Within rev-vdW-DF2, tetragonal SrScIn (P4/nmm, tetragonal) is found to have a volume of 32 Å³ per atom.

orthorhombic CsAuCuTe₂ (Cmme, orthorhombic) was studied in DFT (r2SCAN), where its volume equals 33 Å³ per atom.

hexagonal CsAcTe₂ (P6₃/mmc, hexagonal) was studied in DFT (r2SCAN), where its volume equals 47 Å³ per atom.

orthorhombic LaY₃C₈ (Immm, orthorhombic) was studied in DFT-PBEsol, where its volume equals 14 Å³ per atom.

Within DFT (r2SCAN), Ir2Ni (Immm) is found to have a volume of 13 Å³ per atom.

hexagonal Hf₂CP (P6₃/mmc, hexagonal) was studied in LAK, where its volume equals 15 Å³ per atom.

monoclinic FrBr₂ (C2/m, monoclinic) was studied in DFT (r2SCAN), where its volume equals 47 Å³ per atom.

rhombohedral YAuF₆ (R3̄, rhombohedral) was studied in WC (remark: doubtful: it relaxed to a cell whose proportions differ from the given one's by over 8%), where its volume equals 16 Å³ per atom.

Within r2SCAN+rVV10, tetragonal CaTl₂SiSe₄ (I4̄2m, tetragonal) is found to have a volume of 28 Å³ per atom.

Within r2SCAN0, HfSiO4 (I41/amd) (-2% biaxial strain in the (110) plane) is found to have a volume of 10 Å³ per atom. In experiments on unstrained HfSiO4 (I41/amd), the volume is 10.73 Å³/atom (diffraction).

Within DFT (r2SCAN), Ba2AlNbO6 (Fm-3m) (+1% uniaxial strain along [111]) is found to have a volume of 13 Å³ per atom.

cubic Ag₄HF₃ (Pm3̄m, cubic) was studied in AM05, where its volume equals 14 Å³ per atom.

tetragonal CaPbN₂ (I4̄2d, tetragonal) was studied in DFT-PBEsol, where its volume equals 17 Å³ per atom.

tetragonal MgHg₂Zn₂Se₅ (I4̄m2, tetragonal) was studied in DFT (r2SCAN), where its volume equals 26 Å³ per atom.

orthorhombic MgLu₃O (Pmmm, orthorhombic) was studied in rMS-RPBEl, where its volume equals 22 Å³ per atom.

monoclinic lutetium niobate (P2/c, monoclinic) was studied in DFT (r2SCAN), where its volume equals 12 Å³ per atom.

MoSi2-type Ti₂Pd (I4/mmm, tetragonal) was studied in DFT (LDA), where its volume equals 15 Å³ per atom. Measurements on Ti2Pd (I4/mmm) find a volume of 16.00 Å³/atom (diffraction).

Cs2HgGeS4 (C2) was studied in PET-OMat-S (machine-learned potential), where its volume equals 33 Å³ per atom.

Within DFT-PBEsol, hexagonal NaRbTe (P6̄2m, hexagonal) is found to have a volume of 39 Å³ per atom.

Within MACE-MPA-0 (machine-learned potential), tetragonal Ru₂Ni₂GeSi (P4mm, tetragonal) is found to have a volume of 13 Å³ per atom.

tetragonal TaW₂Mo₅ (I4/mmm, tetragonal) was studied in EAM (force field), where its volume equals 16 Å³ per atom.

rhombohedral InGa₂BP₄ (R3m, rhombohedral) was studied in DFT (r2SCAN), where its volume equals 19 Å³ per atom.

Within DFT (r2SCAN), orthorhombic ZrCuPdAu (Pmmm, orthorhombic) is found to have a volume of 17 Å³ per atom.

Within DFT (r2SCAN), MgPb2SnS4 (P2/m) (-1.2% uniaxial strain along [100]) is found to have a volume of 24 Å³ per atom.